Y<sub>2</sub>CaC<sub>6</sub> [I4/mmm, No. 139] by PBEsol => volume 14 Å³/atom
Mg7H12F2 [P2/m] by HSE06 => static dielectric constant ε<sub>0</sub> 9
NbTiCN [P4/mmm, No. 123] by PBEsol => logarithmic average phonon frequency ω<sub>log</sub> 30.3 meV, London penetration depth λ<sub>L</sub> in the clean limit 36 nm, coherence length ξ of the defect-free superconductor 52 nm, superconducting gap variation over the Fermi surface 31 %, λ<sub>ep</sub>⟨(ħω)²⟩ 1260 meV²
CuYOSe [P4/nmm, No. 129] by HSE06+D3 => net spin moment 0.0 Bohr magnetons per atom
CuAg<sub>4</sub>I<sub>4</sub>Br [I-4, No. 82] by r2SCAN+rVV10 => lowest optical phonon frequency at Γ 20 1/cm, frequency of the highest optical mode at the Γ point (LO–TO splitting included) 148 1/cm
LiB<sub>2</sub>C<sub>2</sub> [P-3m1, No. 164] by r2SCAN => calculated electronic band gap 0.0 eV
Ge<sub>5</sub>Te<sub>4</sub>I<sub>2</sub> [C2, No. 5] by vdW-DF-cx, at 0 K, by one route => P<sub>sp</sub> 32.3 μC/cm2
InTe [C2/m, No. 12] by r2SCAN+rVV10 => formation energy per atom -0.4 eV/atom [experimental value: InTe (I4/mcm): formation enthalpy -17.2 kcal/mol (298 K)]
TaTiO<sub>4</sub>I [Pmm2, No. 25] by r2SCAN+rVV10 (remark: without LO-TO splitting) => highest Γ-point phonon frequency 721 1/cm
CuNbGe<sub>2</sub> [P4/nmm, No. 129] by r2SCAN => formation energy per atom -0.3 eV/atom
BaZnS2 [Cmc21] by r2SCAN+rVV10 => volume 24 Å³/atom
VB<sub>2</sub> [I4<sub>1</sub>/amd, No. 141] by r2SCAN => calculated electronic band gap 0.0 eV [experimental value: VB2 (phase not stated): band gap 0 eV (metallic, no gap)]
CdCsP [P4/nmm, No. 129] by HSE06 => calculated electronic band gap 1.1 eV
AgCN [R3m, No. 160] by r2SCAN+D4 => volume 17 Å³/atom
SrAg<sub>2</sub>SiSe<sub>4</sub> [I222, No. 23] by r2SCAN+rVV10, averaged at 300 K => average hole effective mass 0.35 m_e
AlInMg<sub>2</sub>Te<sub>4</sub> [I-42m, No. 121] by r2SCAN+rVV10 => volume 32 Å³/atom
ScHf3Ti2C [R3m] by r2SCAN => volumetric mass density 8.80 g/cc, energy above the lowest-energy combination of other phases 44 meV per atom, atomisation energy per atom 6.02 eV/atom, DOS(E<sub>F</sub>) 0.69 per eV per atom
AlInBi<sub>2</sub>Se<sub>6</sub> [R3m, No. 160] by r2SCAN+rVV10 => formation energy per atom -0.6 eV/atom
RhZrP [Pnma, No. 62] by r2SCAN => net spin moment 0.0 Bohr magnetons per atom
TlAuYLi [F-43m, No. 216] by PBEsol => formation energy per atom -0.6 eV/atom
Hg<sub>2</sub>SbBr [Pmma, No. 51] by r2SCAN+D4 => electron effective mass for density of states calculations 0.14 m_e, minimum CB to CB+1 separation ΔE<sub>min</sub> around the CBM 0.87 eV, m*<sub>e</sub> along the lightest axis 0.04 m_e, largest principal value of the conduction-band effective mass tensor 0.41 m_e, interband spacing to the next-higher band at the electron band edge 1.02 eV, density of states effective mass of holes m<sub>dh</sub> 1.78 m_e
HgCl<sub>4</sub> [I4/m, No. 87] by r2SCAN+rVV10 => formation energy per atom -0.3 eV/atom
InScBi<sub>2</sub>O<sub>6</sub> [R3, No. 146] by G0W0 with spin-orbit coupling => calculated electronic band gap 4.0 eV
zircon-type LuPO<sub>4</sub>, temperature: 300 by Boltzmann equation in PET-MAD, on a structure that the potential relaxed and DFT didn't => mean LTC at 300 K (phonon Boltzmann equation, machine-learned force field) 12.55 W m⁻¹ K⁻¹, maximum directional lattice thermal conductivity κ<sub>lat</sub> at T = 300 K (BTE with MLIP force constants) 16.63 W m⁻¹ K⁻¹, lattice contribution to the thermal conductivity at 300 K, minimized over direction (Boltzmann equation, ML interatomic potential) 10.51 W m⁻¹ K⁻¹, ratio of maximum to minimum directional lattice thermal conductivity at 300 K from the Boltzmann transport equation with a machine learning interatomic potential 1.58, directionally averaged lattice thermal conductivity κ<sub>L</sub> of the isotopically pure crystal at 300 K from the phonon BTE with an ML potential 12.56 W m⁻¹ K⁻¹, mean relative phonon linewidth at 300 K (BTE, machine-learning potential) 1.3 % [experimental value: thermal conductivity 11.97 W/(m K) (polycrystal, 98% dense, 293 K, from thermal diffusivity and specific heat)]
NbOBr2 [C2], gap: HSE06, wavelength: 435, thickness: 500 by r2SCAN+D4 => calculated Kane energy E<sub>P</sub> of the lowest direct interband transition 0.00 eV
Be<sub>4</sub>LaCaSi<sub>4</sub> [P4/mmm, No. 123] by r2SCAN => volume 16 Å³/atom
LaSr<sub>2</sub>N<sub>2</sub> [P-3m1, No. 164] by r2SCAN => formation energy per atom -1.0 eV/atom
OsAcSi<sub>3</sub> [I4mm, No. 107] by r2SCAN => volume 19 Å³/atom
KIBr<sub>2</sub> [P4/mmm, No. 123] by r2SCAN+rVV10 => volume 39 Å³/atom
Sn<sub>2</sub>CaS<sub>3</sub> [P-3m1, No. 164] by r2SCAN => volumetric mass density 4.23 g/cc, energy above the lowest-energy combination of other phases 101 meV per atom, atomisation energy per atom 3.96 eV/atom
Zn<sub>2</sub>Au<sub>4</sub>Na [I4/mmm, No. 139] by PBEsol, harmonic => lowest Γ-point optical phonon frequency (PBEsol, negative if imaginary) 35 1/cm, highest zone-centre vibrational frequency in PBEsol neglecting LO–TO splitting 216 1/cm, PBEsol frequency of the softest cell-doubling mode (negative values denote imaginary modes) 28 1/cm, GGA-PBEsol frequency of the leading phonon instability (negative, 0 if absent) 0 1/cm, maximum lattice vibrational frequency at the PBEsol level 217 1/cm, mean vibrational frequency calculated with the PBEsol functional 110 1/cm
BaCS<sub>3</sub> [R3m, No. 160] by r2SCAN+rVV10 => net spin moment 0.0 Bohr magnetons per atom